First-principles data

PBE run on wurtzite HgTe (#186), on the lattice of CdTe (remark: without LO-TO splitting) finished: highest zone-center phonon = 129 cm⁻¹; vs experiment: HgTe (zinc blende, F-43m): highest zone-centre phonon = 116 cm⁻¹ (film, 1.5 K, resonant Raman scattering)
PBEsol run on ordered Ge0.25Si0.75 (#160), +3% biaxial strain in the (0001) plane, other dimensions held (remark: without LO-TO splitting) finished: highest zone-center phonon = 463 cm⁻¹; vs experiment: Ge0.25Si0.75 (diamond-type random alloy, Fd-3m): highest zone-centre phonon = 502 cm⁻¹ (film, 300 K, Raman scattering)
PBEsol run on CdZnSSe (R3m) (remark: without LO-TO splitting) finished: highest zone-center phonon = 276 cm⁻¹
PET-MAD-S 1.6 (machine-learned potential) run on Ta2Se3S, sheet (remark: without LO-TO splitting) finished: highest zone-center phonon = 335 cm⁻¹
GFN1-xTB (tight binding) run on wurtzite GaN, +1.6% biaxial strain in the (10-10) plane (remark: without LO-TO splitting) finished: highest zone-center phonon = 441 cm⁻¹; vs experiment: unstrained GaN (P63mc): highest zone-centre phonon = 692 cm⁻¹ (300 K, inelastic x-ray scattering)
PBEsol run on CrRu2Si (#225) (remark: not the ground state; without LO-TO splitting) finished: highest zone-center phonon = 305 cm⁻¹
PET-OMat-S (machine-learned potential) run on AgCuAl4 (#65) (remark: without LO-TO splitting) finished: highest zone-center phonon = 333 cm⁻¹
MACE-MPA-0 (machine-learned potential) run on ordered Hf0.5Zr0.25Ti0.25S2 (#111) (remark: without LO-TO splitting) finished: highest zone-center phonon = 331 cm⁻¹
PBE run on ordered Ga0.75Al0.25P0.5Sb0.5 (#38) (remark: without LO-TO splitting) finished: highest zone-center phonon = 368 cm⁻¹
SevenNet-0 (machine-learned potential) run on Y3Ir2Ga2Sb2 (#12) (remark: without LO-TO splitting) finished: highest zone-center phonon = 207 cm⁻¹
r2SCAN+D3(BJ) run on ordered In0.5Ga0.5S (#187) (remark: without LO-TO splitting) finished: highest zone-center phonon = 347 cm⁻¹
PBE run on TaNbMo2 (Pmmm) (remark: without LO-TO splitting) finished: highest zone-center phonon = 247 cm⁻¹
PBEsol run on L10 PtPd, -1% biaxial strain in the (001) plane (remark: without LO-TO splitting) finished: highest zone-center phonon = 215 cm⁻¹
PBE+D3(BJ) run on HfPtSe4 (P2/m) (remark: without LO-TO splitting) finished: highest zone-center phonon = 224 cm⁻¹
GFN1-xTB (tight binding) run on InAl5P2As4 (Pmm2) (remark: without LO-TO splitting) finished: highest zone-center phonon = 404 cm⁻¹
rev-vdW-DF2 run on CdSnN2 (#160) (remark: without LO-TO splitting) finished: highest zone-center phonon = 590 cm⁻¹
MACE-MPA-0 (machine-learned potential) run on NbZr2O6 (#164) (remark: without LO-TO splitting) finished: highest zone-center phonon = 549 cm⁻¹
PBEsol run on rock-salt InN (#225), +1.6% biaxial strain in the (001) plane (remark: without LO-TO splitting) finished: highest zone-center phonon = 331 cm⁻¹; vs experiment: InN (F-43m): highest zone-centre phonon = 457 cm⁻¹ (film, Raman scattering)
PET-OMat-S (machine-learned potential) run on CoSO4 (Cmcm), at 1.5 GPa (remark: without LO-TO splitting) finished: highest zone-center phonon = 1160 cm⁻¹
AM05 run on RbZn2BO3H2 (#155) (remark: without LO-TO splitting) finished: highest zone-center phonon = 1700 cm⁻¹
MACE-MPA-0 (machine-learned potential) run on Ta4NbV3C4 (Pm) (remark: without LO-TO splitting) finished: highest zone-center phonon = 605 cm⁻¹
PET-OMAD-S (machine-learned potential) run on trigonal Te, -1.5% uniaxial strain along [11-20] (remark: without LO-TO splitting) finished: highest zone-center phonon = 123 cm⁻¹; vs experiment: unstrained Te (crystalline tellurium, P3121): highest zone-centre phonon = 142 cm⁻¹ (Raman scattering)
PBEsol run on MgSiO3 (C2/m) (remark: without LO-TO splitting) finished: highest zone-center phonon = 992 cm⁻¹; vs experiment: MgSiO3 (R-3): highest zone-centre phonon = 802 cm⁻¹ (powder, 293 K, Raman spectroscopy)
PET-OMat-S (machine-learned potential) run on Ti4Pt3NiSi8 (#6) (remark: without LO-TO splitting) finished: highest zone-center phonon = 436 cm⁻¹
PBE+D3(BJ) run on ordered InSe0.5S0.5 (#164) (remark: without LO-TO splitting) finished: highest zone-center phonon = 274 cm⁻¹
GFN1-xTB (tight binding) run on PtS2 (#164), +1% biaxial strain in the (0001) plane (remark: without LO-TO splitting) finished: highest zone-center phonon = 265 cm⁻¹; vs experiment: PtS2 (P-3m1): highest zone-centre phonon = 343 cm⁻¹ (film, Raman)
PBE run on Mn2FeCo (#25) (remark: doubtful; without LO-TO splitting) finished: highest zone-center phonon = 313 cm⁻¹
rev-vdW-DF2 run on CdGePBi (R3m) (remark: without LO-TO splitting) finished: highest zone-center phonon = 370 cm⁻¹
GFN1-xTB (tight binding) run on ordered Si0.5Ge0.5 (#156), at 3 GPa (remark: without LO-TO splitting) finished: highest zone-center phonon = 464 cm⁻¹; vs experiment: Si0.5Ge0.5 (diamond-type random alloy, Fd-3m): highest zone-centre phonon = 490 cm⁻¹ (film, 300 K, Raman scattering)
PET-MAD-S 1.6+D3(BJ) (machine-learned potential) run on orthorhombic SiSe2 (remark: without LO-TO splitting) finished: highest zone-center phonon = 510 cm⁻¹; vs experiment: highest zone-centre phonon = 515 cm⁻¹ (bulk chain structure of edge-sharing tetrahedra, Raman)
vdW-DF-C09 run on cubic perovskite RbCdCl3 (remark: without LO-TO splitting) finished: highest zone-center phonon = 260 cm⁻¹
PET-OMat-S (machine-learned potential) run on CoNi5Cu2Al8 (#65) (remark: without LO-TO splitting) finished: highest zone-center phonon = 353 cm⁻¹